DFT results

Task: estimate the HSE06@PBE result for the (100) surface of In3P2As (Imm2) (6.3 Å film).
Answer: ionization potential (IP) 5.45 eV

Task: estimate the PBEsol result for the (010) face of γ-TeO₂ (#19) (slab thickness = 10.2 Å).
Answer: ionization potential (IP) 5.84 eV

Task: estimate the r²SCAN result for the (112̄0) face of CuPt-type GaInAs₂ (slab thickness = 8.3 Å).
Answer: ionization potential (IP) 5.20 eV

Task: estimate the r²SCAN result for the (100) face of tetragonal CeO₂ (#141) (slab thickness = 8.5 Å).
Answer: ionization potential (IP) 5.59 eV
When CeO2 (Fm-3m) is measured, the ionisation energy is 8.1 eV (film, (100) face, photoelectron spectroscopy).

Task: estimate the PW91 result for a sheet of ZrSe2.
Answer: ionization potential (IP) 5.57 eV

Task: estimate the PBEsol result for the (10-10) surface of Li2ZrF6 (P-31m) (4.3 Å film).
Answer: ionization potential (IP) 8.69 eV

Task: estimate the PBEsol result for a (110) film of SrTe (about 9 Å thick, with Zn for the outermost Sr).
Answer: ionization potential (IP) 5.71 eV

Task: estimate the HSE06@PBE result for the (010) surface of MgCd3S4 (P21/m) (7.6 Å film).
Answer: ionization potential (IP) 5.81 eV

Task: estimate the r²SCAN result for a sheet of rhombohedral GeSb₂Se₄ (#160) (1L) (remark: doubtful).
Answer: ionization potential (IP) 5.81 eV

Task: estimate the PBE+D3 result for a sheet of rhombohedral Sb₂SeTe₂ (#160) (1L) (remark: doubtful).
Answer: ionization potential (IP) 5.42 eV

Q: What does PBE give for the (112̄0) face of trigonal CsRbTiF₆ (#156) (slab thickness = 6.0 Å)?
A: The ionization potential (IP) is 7.54 eV.

Q: What does revPBE give for the (112̄0) face of rhombohedral SnGeSeTe (#160) (slab thickness = 6.3 Å)?
A: The ionization potential (IP) is 4.59 eV.

Q: What does PBEsol give for the (112̄0) face of wurtzite GaP (#186) (slab thickness = 3.9 Å)?
A: The ionization potential (IP) is 5.83 eV.
When GaP (F-43m) is measured, the ionisation energy is 6 eV (approximate).

Task: estimate the revTPSS result for a neutral Te-on-Se antisite (next to 1 Bi and 2 Sb) in a sheet of Bi2Sb2Se3Te3 (20-atom cell) (remark: doubtful).
Answer: ionization potential (IP) 5.55 eV

Q: What does HSE06 give for the (010) face of monoclinic SnGeTe₂ (#8) (slab thickness = 8.6 Å)?
A: The ionization potential (IP) is 4.68 eV.

Q: What does PBE+D3(BJ) give for the (0001) face of hexagonal GeO₂ (slab thickness = 9.5 Å)?
A: The ionization potential (IP) is 8.19 eV.